Calculated properties

HSE06 gives ordered MoS0.5SeTe0.5 (space group P3m1, trigonal) (on the lattice of Sn2SSe2Te) a maximum site-projected spin moment of 2.061 Bohr magnetons.
mBEEF predicts that Cs2NaFeCl6 double perovskite has a maximum site-projected spin moment of 4.044 Bohr magnetons. Measurements on it find an ordered moment of 3.4 μB (for Fe, 1.5 K, neutron powder diffraction).
HSE06 predicts that NiMoO3 (space group R-3, rhombohedral) (+2% biaxial strain in the (0001) plane, other dimensions held) (remark: doubtful: the cells may be in different spin or electronic states, so their differences needn't come from the stated change) has a maximum site-projected spin moment of 1.625 Bohr magnetons.
HISS gives CaZnVO4 (space group Imma, orthorhombic) a maximum site-projected spin moment of 0.797 Bohr magnetons.
HSE06 gives K2CoF2Br2 (space group C2/m, monoclinic) (+2% biaxial strain in the (001) plane) a maximum site-projected spin moment of 2.635 Bohr magnetons and a mean in-plane stress (negative in compression) of 0.824 GPa.
PBEsol predicts that GdInO3 (space group R-3c, rhombohedral) has a maximum site-projected spin moment of 6.837 Bohr magnetons.
HSE06 gives CuBi2F8 (space group C2/m, monoclinic) a maximum site-projected spin moment of 0.851 Bohr magnetons.
r²SCAN gives SrCuCl4 (space group I4/mcm, tetragonal) (remark: not the ground state) a maximum site-projected spin moment of 0.575 Bohr magnetons.
LDA predicts that NiPbF6 (space group R-3) has a maximum site-projected spin moment of 1.612 Bohr magnetons.
HISS predicts that Li3CeBi2 (space group P-3m1, trigonal) (+1.5% biaxial strain in the (10-10) plane) has a maximum site-projected spin moment of 1.008 Bohr magnetons, a ΔE vs. the undeformed cell of 2.902 meV per atom and a mean in-plane stress (negative in compression) of 1.267 GPa.
PBEsol+SOC predicts that HfVSi2O7 (space group C2, monoclinic) (at 1.5 GPa) has a maximum site-projected spin moment of 2.579 Bohr magnetons and a largest absolute orbital contribution to an atom's magnetic moment of 0.049 Bohr magnetons.
HSE06 predicts that CuAlF6 (space group R-3, rhombohedral) has a maximum site-projected spin moment of 1.368 Bohr magnetons.
PBE0 predicts that Rb2NiBr5 (space group I4mm, tetragonal) has a maximum site-projected spin moment of 1.035 Bohr magnetons.
optB86b-vdW predicts that NaMoAl2F6 (space group Fm-3m) (on the lattice of NaMoTl2F6) has a maximum site-projected spin moment of 2.571 Bohr magnetons.
HSE06 predicts that LiCrBr4 (space group I-4, tetragonal) has a maximum site-projected spin moment of 2.981 Bohr magnetons.
PBEsol+U predicts that Ruddlesden-Popper Sr3Fe2O6 (remark: not the ground state) has a maximum site-projected spin moment of 4.311 Bohr magnetons.
r²SCAN predicts that CoCu2In2 (space group P3m1) (remark: doubtful) has a maximum site-projected spin moment of 1.542 Bohr magnetons.
r²SCAN+D3(BJ) predicts that VOCl (space group Pmmn, orthorhombic) has a maximum site-projected spin moment of 1.641 Bohr magnetons. Experimentally, it has an ordered moment of 1.48 μB (orthorhombic, for V, 4 K).
r²SCAN predicts that CsCoO2 (space group P4/nmm) (remark: not the ground state) has a maximum site-projected spin moment of 2.797 Bohr magnetons. In the lab, CsCoO2 (Cmce) shows an ordered moment of 2.628 μB (for Co, 300 K, neutron powder diffraction).
HSE06 predicts that CaCrOS (space group Cmc21, orthorhombic) (remark: doubtful) has a maximum site-projected spin moment of 3.018 Bohr magnetons.
r²SCAN gives Mn3ZnS2Te2 (space group Pm, monoclinic) (+1.2% shear strain between [001] and [010]) a maximum site-projected spin moment of 4.387 Bohr magnetons, a ΔE vs. the undeformed cell of 0.136 meV per atom and a shearing stress of 0.148 GPa.
TM gives Ag2FeSiS4 (space group Fmm2, orthorhombic) a maximum site-projected spin moment of 3.149 Bohr magnetons.
LDA gives O (space group P42/mnm) (at 3 GPa) a maximum site-projected spin moment of 0.547 Bohr magnetons.
HSEsol predicts that BaFeSO (space group P21/m, monoclinic) has a maximum site-projected spin moment of 3.481 Bohr magnetons.